First-principles data

HSEsol gives ordered Mg₀.₇₅Zn₀.₂₅Te (I-42m, #121) (remark: without LO-TO splitting) a maximum zone-center phonon frequency (no LO-TO splitting) of 277 1/cm. HSEsol gives Ba₅Nb₄O₁₅ (P-3m1, #164) (remark: without LO-TO splitting) a maximum zone-center phonon frequency (no LO-TO splitting) of 884 1/cm. r2SCAN0 predicts that Tl₃F₅ (Pnma, #62) (remark: without LO-TO splitting) has a maximum zone-center phonon frequency (no LO-TO splitting) of 448 1/cm. r2SCAN meta-GGA predicts that La₂Fe₂S₅ (Cmc2₁, #36) (remark: without LO-TO splitting) has a maximum zone-center phonon frequency (no LO-TO splitting) of 340 1/cm. HSEsol gives Zn₃Al₂Te₆ (C2, #5) (remark: without LO-TO splitting) a maximum zone-center phonon frequency (no LO-TO splitting) of 346 1/cm. HSE06 hybrid DFT gives Na₂MgSi₃O₈ (P2₁, #4) (remark: without LO-TO splitting) a maximum zone-center phonon frequency (no LO-TO splitting) of 1107 1/cm. r2SCAN meta-GGA predicts that Ca2V2O7 (P-1) (remark: without LO-TO splitting) has a maximum zone-center phonon frequency (no LO-TO splitting) of 945 1/cm. r2SCANh predicts that SrCdB₂O₅ (C2/c, #15) (remark: without LO-TO splitting) has a maximum zone-center phonon frequency (no LO-TO splitting) of 1434 1/cm. r2SCANh gives BeSnAsP (Cc, #9) (remark: without LO-TO splitting) a maximum zone-center phonon frequency (no LO-TO splitting) of 564 1/cm. HSE06+D3 predicts that silver gallium telluride (I-42d, #122) (remark: without LO-TO splitting) has a maximum zone-center phonon frequency (no LO-TO splitting) of 219 1/cm. HSE06 hybrid DFT predicts that In2S3 (Imm2) (remark: without LO-TO splitting) has a maximum zone-center phonon frequency (no LO-TO splitting) of 366 1/cm. Experiment gives In2S3 (tetragonal defect spinel, I41/amd) a highest zone-centre phonon of 367 cm⁻¹ (Raman scattering). r2SCAN meta-GGA gives barium metavanadate (C222, #21) (remark: without LO-TO splitting) a maximum zone-center phonon frequency (no LO-TO splitting) of 1001 1/cm. r2SCAN+rVV10 gives LaSbS₃ (Pnma, #62) (remark: without LO-TO splitting) a maximum zone-center phonon frequency (no LO-TO splitting) of 321 1/cm. r2SCANh gives Sr₅Ta₄O₁₅ (P-3m1, #164) (remark: without LO-TO splitting) a maximum zone-center phonon frequency (no LO-TO splitting) of 915 1/cm. HSE06 hybrid DFT gives Na₂Ca₃I₈ (R-3m, #166) (remark: without LO-TO splitting) a maximum zone-center phonon frequency (no LO-TO splitting) of 209 1/cm. r2SCAN meta-GGA gives hafnium silicate (I4₁/amd, #141) (remark: without LO-TO splitting) a maximum zone-center phonon frequency (no LO-TO splitting) of 1026 1/cm. Experimentally, it has a highest zone-centre phonon of 1022 cm⁻¹ (powder, Raman spectroscopy). r2SCAN+rVV10 gives Na2MnSnS4 (C2) (remark: without LO-TO splitting) a maximum zone-center phonon frequency (no LO-TO splitting) of 359 1/cm. r2SCAN+U predicts that Gd₃CuO₆ (Amm2, #38) (remark: without LO-TO splitting) has a maximum zone-center phonon frequency (no LO-TO splitting) of 640 1/cm. r2SCANh gives Nb₂MoO₈ (P1, #1) (remark: without LO-TO splitting) a maximum zone-center phonon frequency (no LO-TO splitting) of 978 1/cm. PBE0 predicts that InAsO₃ (Pnma, #62) (remark: without LO-TO splitting) has a maximum zone-center phonon frequency (no LO-TO splitting) of 727 1/cm. r2SCAN meta-GGA predicts that zinc-blende GaAs (F-43m) (remark: without LO-TO splitting) has a maximum zone-center phonon frequency (no LO-TO splitting) of 265 1/cm. When it is measured, the highest zone-centre phonon is 269.1 cm⁻¹ (polycrystal, 295 K, micro-Raman). HSE06 hybrid DFT predicts that AgGa(SeO₄)₂ (C2/m, #12) (remark: without LO-TO splitting) has a maximum zone-center phonon frequency (no LO-TO splitting) of 988 1/cm. r2SCAN+rVV10 gives BiTeO₄ (Cc, #9) (remark: without LO-TO splitting) a maximum zone-center phonon frequency (no LO-TO splitting) of 752 1/cm. r2SCAN+U gives AlTi₂O₅ (Cmc2₁, #36) (remark: without LO-TO splitting) a maximum zone-center phonon frequency (no LO-TO splitting) of 802 1/cm.